DFT results

We ran evGW@r²SCAN on LiLaSe₂ (P3̄m1) and found that its theoretical energy band gap is 3.28 eV. When Mg₂CdO₃ (P3̄m1) (biaxially strained by +1.6% in the (101̄0) plane, cell otherwise fixed) is calculated with revM11, the theoretical energy band gap is 9.21 eV. We ran DD-r²SCANH on KNaCa2Cl2Br4 (Amm2) and found that its theoretical energy band gap is 7.44 eV. We ran HSE on Rb₂PtTe₂ (Immm) and found that its theoretical energy band gap is 1.70 eV. When Ag₃NbS₃Se (R3m) (lattice fixed to that of Ag₃VS₃Se) is calculated with GGA-PBEsol, the theoretical energy band gap is 1.57 eV. We ran HSE on Sn₂Mo₂SSe₇ (P3m1) (lattice fixed to that of Ti₂Mo₂SSe₇) and found that its theoretical energy band gap is 0.00 eV. When In₂Al₂Sb₃As (R3m) is calculated with HSE, the theoretical energy band gap is 0.41 eV. When Pd₉CdIn₂ (P3̄m1) is calculated with revTPSS, the theoretical energy band gap is 0.00 eV. We ran HSE on Ga₃BN₂P₂ (P4̄m2) (lattice fixed to that of Al₃BN₂P₂) and found that its theoretical energy band gap is 1.25 eV. We ran GW (G₀W₀@r²SCAN) on MgZn3Se3Te (R3m) and found that its theoretical energy band gap is 2.02 eV. We ran GGA-PBEsol on Sn₃As₂SeS₅ (P1) ((010) biaxial strain, ε = +1%) and found that its theoretical energy band gap is 0.00 eV. We ran HSE on Pb₃Zn₂S₂Se₃ (R3m) (lattice fixed to that of Pb₃Sn₂S₂Se₃) and found that its theoretical energy band gap is 0.94 eV. When NaAg₂AlF₆ (R3̄) is calculated with HSE, the theoretical energy band gap is 4.42 eV. We ran PBEsol0 on CuAgZnSiSTe₃ (P1) ((001) biaxial strain, ε = -0.8%) (remark: doubtful: the k-points may have missed a band edge, or a crossing of bands) and found that its theoretical energy band gap is 1.74 eV. We ran HSE on rutile SnO₂ ((110) biaxial strain, ε = +1.2%) and found that its theoretical energy band gap is 2.54 eV. Measurements on unstrained SnO2 (P42/mnm) find a band gap of 3.6 eV (bulk). When TaIrGe (F4̄3m) ((110) biaxial strain, ε = -2%) is calculated with DFT-LDA, the theoretical energy band gap is 0.81 eV. In the lab, unstrained TaIrGe (cubic half-Heusler (LiAlSi-type), F-43m) shows a band gap of 1.64 eV (ceramic, 300 K, UV-vis diffuse reflectance).